Calculated properties

At the DFT-r2SCAN level, orthorhombic CoFeAs2 (Pmc21) shows a spin polarisation of a current along its best direction of 0.0 %, a largest altermagnetic splitting of 0.00 eV, a mean altermagnetic splitting of 0.000 eV and a lead of the best altermagnetic order over the best other of -20.0 meV per magnetic atom.

As measured, HgSr (Pm-3m) has a volume of 30.16 Å³/atom (diffraction). At the DFT-r2SCAN level, cubic HgSr (Fd-3m) shows a volume of 28 Å³/atom.

According to r2SCAN+rVV10, Ag2HgSnS4 (P-42c) has a volume of 24 Å³/atom.

At the DFT-r2SCAN level, Na4Te2(CO3) (P-6m2) shows a volume of 21 Å³/atom.

According to r2SCAN+rVV10, monoclinic OsPr3I3 (P21/m) has a volume of 36 Å³/atom.

According to DFT-r2SCAN, monoclinic FeMnBa2O5 (Cc) has a volume of 14 Å³/atom.

At the r2SCAN+rVV10 level, tetragonal HfMnN2 (I41/amd) shows a volume of 11 Å³/atom.

According to DFT-r2SCAN, LiTlS2 (Pna21) has a volume of 24 Å³/atom.

At the DFT-r2SCAN level, monoclinic ZrSe2S (P21/m) shows a volume of 24 Å³/atom.

At the DFT-r2SCAN level, monoclinic Al2RbF7 (P2/c) shows a net magnetic moment of 0.0 μB/atom.

At the DFT-PBE level, tetragonal ZrCrCs2N4 (I-4) shows a calculated least direct gap of 0.73 eV.

According to DFT-PBE, monoclinic SrSiB2O6 (Cc) has a volume of 11 Å³/atom.